Simulation summary

Within HSE06 hybrid DFT, Ir substituting for V in YVO4 (I41/amd) (25% Ir) is found to have a computed widest DOS gap near the Fermi level E_F of 1.939 eV and a computed gap between the highest occupied and lowest unoccupied levels of 1.939 eV. Experimentally, undoped YVO4 (zircon, I41/amd) has a band gap of 3.8 eV (single crystal, optical absorption and reflectance).
A neutral vacancy on the nickel sublattice (13-fold site) in Ni5As2 (C2/c, no. 15) (28-atom cell, Ni-rich growth conditions) was studied in AM05 (remark: doubtful: it includes the strain energy of another functional's geometry), where its formation energy E_f equals 0.64 eV.
K3Ag5F8 (Amm2, no. 38) was studied in HSE06 hybrid DFT, where its computed bandgap equals 2.80 eV.
Within AM05, lead incorporated on the thallium sublattice (site 1 of 2) in NaTl2BiI6 (R3, no. 146) (25% Pb substitution) is found to have a computed widest DOS gap near the Fermi level E_F of 1.486 eV and a computed gap between the highest occupied and lowest unoccupied levels of 0.259 eV.
MgNiIn(100) surface (Pnma, no. 62) (thickness t = 17.0 Å) was studied in HSE12s+SOC (remark: doubtful: it includes the strain energy of another functional's geometry), where its γ_surf equals 1.08 J/m2.
Within r2SCAN meta-GGA, zircon-type HfSiO4 is found to have a cell parameter a of 6.582 Å and a c-axis lattice parameter of 5.972 Å. When HfSiO4 (I41/amd) is measured, a = 6.57, c = 5.96 Å (hafnon).
Within HSE06 hybrid DFT, the (101) surface of Cs2Ga3 (I4/mmm) (5.8 Å film) is found to have a computed min. direct gap of 0.666 eV.
Sc8MnFeCu6 (Fmmm, no. 69) was studied in N12 (remark: doubtful: it includes the strain energy of another functional's geometry), where its Sc4FeCu3–Sc4MnCu3 mixing energy (Pmmm endmembers as reference) equals 13.34 meV atom⁻¹.